1. Cu2CaSrSb2(11-20) surface [P-3m1], 6.8 Å thick film: PBE E_vac − E_CBM 3.65 eV
2. hexagonal-diamond Ge(10-10) surface [P6_3/mmc], d_slab = 13.9 Å, hydrogen termination: LDA E_vac − E_CBM 3.22 eV
3. GaFe2As(100) surface [P2_1], 4.5 Å thick film: PBE (remark: doubtful) E_vac − E_CBM 4.33 eV
4. PtS2 [P-3m1], 2D sheet, thickness of 5 layers: LDA E_vac − E_CBM 5.21 eV
5. Bi2Sb2SeTe5 [C2/m], 2D sheet, thickness of 2 layers: r2SCAN+D3(BJ) E_vac − E_CBM 4.48 eV
6. Ga2Se3(0001) surface [R-3c], 8.8 Å thick film: WC E_vac − E_CBM 5.47 eV
7. 4H-SiC(10-10) surface [P6_3mc], d_slab = 8.0 Å, hydrogen termination: PBE+D3 E_vac − E_CBM 2.28 eV
8. Sc2BiSbTe6, 2D sheet: PW91 (remark: doubtful) E_vac − E_CBM 4.36 eV
9. wurtzite InSb(11-20) surface, 4.6 Å thick film: HSE03 E_vac − E_CBM 3.50 eV [observed: InSb (F-43m): electron affinity = 4.59 eV]
10. NaS2(110) surface [I-42d], 6.9 Å thick film: PBE E_vac − E_CBM 3.37 eV
11. In2Y3N5(11-20) surface [R-3m], 5.2 Å thick film: PBE E_vac − E_CBM 3.45 eV
12. monoclinic ZrO2(010) surface [P2_1/c], 10.5 Å thick film: LDA E_vac − E_CBM 1.85 eV [observed: ZrO2 (phase not stated): electron affinity = 2.5 eV]
13. AlMg4Sb(11-20) surface [R-3m], 4.7 Å thick film: PBEsol+D3(BJ) E_vac − E_CBM 3.36 eV
14. SnSi2(101) surface [I4_1/amd], d_slab = 8.0 Å, hydrogen termination: PBE0 E_vac − E_CBM 3.05 eV
15. AlScN2(010) surface [Pna2_1], 3.4 Å thick film: r2SCAN E_vac − E_CBM 1.97 eV
16. rutile SnO2(110) surface, 6.8 Å thick film: HSE06@PBE E_vac − E_CBM 6.39 eV [observed: SnO2 (P42/mnm): electron affinity = 4.8 eV]
17. B2Te5(100) surface [I4/m], 11.5 Å thick film: HSE06 E_vac − E_CBM 4.34 eV
18. Al2InP2As(11-20) surface [P3m1], 8.0 Å thick film: PBE E_vac − E_CBM 4.15 eV
19. β-GaN(110) surface, 4.8 Å thick film: HSE06@PBE E_vac − E_CBM 4.17 eV [observed: GaN (P63mc): electron affinity = 4.1 eV]
20. GaIn5Se4S2 [Cm], 2D sheet, 1-layer slab: r2SCAN+D3(BJ) E_vac − E_CBM 4.31 eV
21. Al3GaO6(11-20) surface [R-3], 4.9 Å thick film: r2SCAN E_vac − E_CBM 3.55 eV
22. MgGeN2(11-20) surface [P3m1], 6.5 Å thick film: HSE06 E_vac − E_CBM 3.68 eV
23. AlN(10-10) surface, 16.3 Å thick film: r2SCAN+D3(BJ) E_vac − E_CBM 2.55 eV [observed: AlN (P63mc): electron affinity = 1.9 eV]
24. VTaO5(010) surface [P2_1/m], 9.3 Å thick film: PBE+U E_vac − E_CBM 4.68 eV